According to r2SCAN meta-GGA, the (101̄) face of monoclinic CdGeNa (space group P2₁/c) has a work function of 3.56 eV. At the DFT (PBEsol) level, tetragonal Mg₂Sc₂Y (space group I4/mmm) shows an energy of formation of -0.03 eV per atom. According to r2SCAN+rVV10, monoclinic Ga₂Ge₂O₇ (space group P2₁/c) has a volume of 11.9 Å³ per atom. According to r2SCAN+U, K2NiF4-type Ca₂O₄Si (space group I4/mmm) has an energy of formation of -3.26 eV per atom. As measured, Ca2O4Si (β (larnite), P21/c) has a formation enthalpy of -2307 kJ/mol (298 K). At the r2SCAN meta-GGA level, Pb3(SeO3)2I2 (space group C2/c) shows a shear modulus of 14 GPa and a Young's modulus of 35 GPa. According to r2SCAN+rVV10, defect chalcopyrite Ga₂Se₄Zn (space group I4̄) has a bulk modulus of 47 GPa. Experimentally, Ga2Se4Zn (defect stannite, I-42m) has a bulk modulus of 47 GPa (powder, 300 K, high-pressure X-ray diffraction). At the r2SCAN meta-GGA level, tetragonal Ge₃Ta₅ (space group I4/mcm) shows an energy of formation of -0.40 eV per atom. At the HSE06 hybrid DFT level, BeO (space group Pm-3n) shows a calculated least direct gap of 7.08 eV. In the lab, BeO (wurtzite, P63mc) shows a band gap of 10.59 eV. At the r2SCAN meta-GGA level, rhombohedral Ag₃As₂Sr (space group R3̄m) shows a density of 6.31 g/cm³, an energy above competing phases of 107 meV/atom, a cohesive energy of 3.06 eV/atom and a states at Fermi level of 0.32 per eV per atom. At the r2SCAN meta-GGA level, Ti2NbC2 (space group R-3m) shows a density of 5.67 g/cm³, an energy above competing phases of 62 meV/atom, a cohesive energy of 6.98 eV/atom and a states at Fermi level of 0.48 per eV per atom. According to r2SCAN+rVV10, the (101̄1) face of trigonal Bi₂O₆Sr (space group P3̄1m) has a surface energy of 0.92 J/m². According to r2SCAN+rVV10, trigonal GeInS₃ (space group P3̄1m) has a density of 4.19 g/cm³, an energy above competing phases of 6 meV/atom and a cohesive energy of 3.76 eV/atom. According to HSE06 hybrid DFT, spinel CdIn2O4 (space group Fd-3m) has a calculated least direct gap of 2.62 eV, a calculated band gap with spin-orbit coupling of 2.54 eV, a density of 6.95 g/cm³ and an energy above competing phases of -37 meV/atom. Experimentally, it has a density of 6.92 g/cm³ (spinel, powder). At the r2SCAN meta-GGA level, orthorhombic AsScTe (space group Pnma) shows an energy of the cheapest swap of two unlike atoms of 1.11 eV. According to r2SCAN+rVV10, monoclinic Hg₃STe₂ (space group Cc) has a volume of 31.4 Å³ per atom. At the r2SCAN meta-GGA level, rhombohedral FZr₆ (space group R3̄) (spin polarization neglected) shows a density of 6.44 g/cm³, a cohesive energy of 5.61 eV/atom and a states at Fermi level of 1.085 per eV per atom.